Calculated properties

Cs₂Te₃ (space group Cmc2₁); AM05; calculated minimum direct band gap 0.714 eV
Ga₄NAs₂Sb (space group R3m); MACE-MPA-0 (machine-learned potential); elastic modulus C11 55.86 GPa; elastic modulus C12 76.05 GPa; elastic modulus C13 43.29 GPa; elastic modulus C33 129.5 GPa; elastic modulus C44 22.39 GPa
Hf5W2 (space group R-3m); PBEsol (remark: without LO-TO splitting); highest-frequency Γ mode without LO–TO splitting 156 cm-1
GaCd₂AgO₄ (space group Aem2); r2SCAN; ΔEf -1.24 eV/atom
Al₈PAs₃Sb₄ (space group C2), ε = +1.5% along [010], all other strain components zero; optB88-vdW; calculated band gap 1.37 eV
Cd₄SeTe₃ (space group P3m1); PBEsol+D3(BJ) (remark: doubtful: it includes the strain energy of another functional's geometry); ΔEf -0.29 eV/atom
GaMnMo₄Se₈ (space group F-43m), (111) biaxial strain, ε = -3%; LDA; calculated band gap 0.00 eV
GaFeMnV (space group F-43m), uniaxial [111] strain of +1.2%; r2SCAN (remark: doubtful); D(E) averaged from about 0.2 eV below to about 0.2 eV above EF 0.729 states/eV per atom; average vF 2.362 10⁵ m/s; degree of spin polarisation around EF -25.48 %; largest local magnetic moment (spin contribution) 3.529 μB; orbital moment of the most magnetic element 0.015 μB; E(ε) − E(0) 1.366 meV atom⁻¹
CTi2 (space group P-3m1); GFN1-xTB (tight binding); volume 12.7 Å³ per atom
K₂UO₄ (potassium monouranate) (space group I4/mmm), +3% equibiaxial strain in (100), other strain components zero; r2SCAN+rVV10+SOC; E(ε) − E(0) 15.35 meV atom⁻¹; average in-plane stress (tensile positive) 4.236 GPa
PtSn3S6Se2 (space group C2); r2SCAN; calculated minimum direct band gap 1.160 eV
Al₆Se₅S (space group P3m1), (0001) biaxial strain, ε = -1.5%; LDA; electron band mass 0.51 m_e
Ir3Si (space group I4/mcm), -3% biaxial strain in the (110) plane; OFR2 (remark: doubtful: the average over energy may be far from the value at the Fermi level itself, and can even change the other way); D(E) averaged from about 0.2 eV below to about 0.2 eV above EF 0.620 states/eV per atom
PtCo4Pd (space group P3m1); PET-OMat-S (machine-learned potential); volume 12.7 Å³ per atom
SnHgSTe (space group P4/mmm), 2 GPa; LDA; D(E) averaged from about 0.2 eV below to about 0.2 eV above EF 0.249 states/eV per atom; average vF 7.892 10⁵ m/s
Al₅Cu₂NiRu₂ (space group Cm); SevenNet-l3i5 (machine-learned potential); modulus of rigidity (Hill average) 47.85 GPa; Young's modulus (Voigt–Reuss–Hill average) 128.2 GPa; νH 0.340; longitudinal wave speed cL in a polycrystal 5.729 km/s; speed of sound (shear waves, polycrystal) 2.821 km/s; elastic Debye temperature θD 387.2 K
MnFe4Pt2Ni (space group Pm); PBEsol (remark: doubtful: it relaxed to a cell whose proportions differ from the given one's by over 8%); D(E) averaged from about 0.4 eV below to about 0.4 eV above EF 1.142 states/eV per atom; degree of spin polarisation around EF -9.90 %; largest local magnetic moment (spin contribution) 2.934 μB; energy relative to the Pmmm ordering 105.9 meV atom⁻¹
Hg₂Mg₅Se₃Te₄ (space group R3m); r2SCAN; ΔEf -0.93 eV/atom
CaIn2SrCl6 (space group R3); HSE06; ΔEf -1.88 eV/atom
IrRu₅MoW (space group C2); MACE-MPA-0 (machine-learned potential); ΔEf -0.14 eV/atom
SbTeO (space group I4/mmm); SCAN; D(E) averaged from about 0.2 eV below to about 0.2 eV above EF 0.169 states/eV per atom
β-InSe (space group P63/mmc), +2% biaxial strain in the (0001) plane; SevenNet-l3i5+D3(BJ) (machine-learned potential); lowest optical phonon frequency at Γ (imaginary shown as negative) 17.70 cm-1
C₂₄H₁₆ (space group P2₁), 4 GPa; rVV10; volume 7.8 Å³ per atom [experimental value: C24H16 (P21) at ambient pressure: volume 9.31 Å³/atom (293 K, diffraction)]
Nb3Ru5Ni4 (space group Pmmm), -3% biaxial strain in the (100) plane; PBEsol; D(E) averaged from about 0.4 eV below to about 0.4 eV above EF 0.829 states/eV per atom; E(ε) − E(0) 31.80 meV atom⁻¹; average in-plane stress (tensile positive) -13.47 GPa